| Crystal | Symmetry | System | Functional | Result | expt. |
|---|---|---|---|---|---|
| orthorhombic perovskite SrHfO$_{3}$ | #62 | - | HSE | calculated minimum direct band gap 5.85 eV | SrHfO3 (Pnma): band gap 6.1 eV (film, spectroscopic ellipsometry) |
| BaCoO$_{2}$ | #152 | - | r²SCAN+U | calculated minimum direct band gap 1.91 eV | - |
| Na$_{2}$Fe$_{3}$SbO$_{8}$ | #212 | - | r²SCAN+U | calculated minimum direct band gap 2.43 eV | - |
| Na$_{2}$SrSiO$_{4}$ | #198 | - | r²SCAN | calculated minimum direct band gap 3.81 eV | - |
| Ni$_{2}$Mn$_{3}$F$_{10}$ | #12 | - | GGA-PBE | calculated minimum direct band gap 0.98 eV | - |
| NaAcS2 | I41/amd | - | HSEsol | calculated minimum direct band gap 3.58 eV; mass per unit volume 4.82 g/cc; energy relative to the most stable decomposition products -12 meV atom⁻¹ | - |
| K$_{4}$PdSe$_{4}$S | #25 | - | HSE | calculated minimum direct band gap 1.86 eV | - |
| TaN | I41md | no spin | r²SCAN | calculated minimum direct band gap 1.06 eV | - |
| K2MgF4 | I4/mmm | - | PBE0 | calculated minimum direct band gap 9.62 eV; mass per unit volume 2.82 g/cc; energy relative to the most stable decomposition products -3 meV atom⁻¹ | density 2.88 g/cm³ (pycnometry) |
| Cu(OH)F | P21/c | - | HSE | calculated minimum direct band gap 4.29 eV | - |
| Na$_{2}$MoO$_{3}$(SeO$_{3}$) | #198 | - | r²SCAN+U | calculated minimum direct band gap 3.53 eV | - |
| LuGeSbO6 | P312 | - | HSE | calculated minimum direct band gap 5.56 eV; mass per unit volume 7.27 g/cc; energy relative to the most stable decomposition products -18 meV atom⁻¹ | - |
| BaMg$_{2}$P$_{2}$ | #139 | - | HSE | calculated minimum direct band gap 1.95 eV | - |
| CrWF6 | R-3 | - | r²SCAN+rVV10 | calculated minimum direct band gap 0.98 eV | - |
| Bi$_{4}$Au$_{2}$O$_{9}$ | #114 | - | HSE | calculated minimum direct band gap 2.36 eV; calculated SOC-corrected band gap 2.03 eV | - |
| LiCaYF$_{6}$ | #143 | - | HSE | calculated minimum direct band gap 10.42 eV | - |